Task: estimate the mBJ result for palmierite-type strontium orthovanadate.
Answer: computed smallest direct gap 4.524 eV
In experiments on Sr3V2O8 (R-3m), the band gap is 3.45 eV (powder, 295 K, UV-visible diffuse reflectance).

Q: What does HSE12s give for NaCaAsO4 (space group I-4)?
A: The computed smallest direct gap is 6.078 eV.

Q: What does DSH give for potassium aurate(III) (space group Cmcm) (+1.5% biaxial strain parallel to (001), zero out-of-plane strain)?
A: The computed smallest direct gap is 5.795 eV.

Q: What does PBE0 give for LaAlCN2O2 (space group P3m1)?
A: The computed smallest direct gap is 4.990 eV.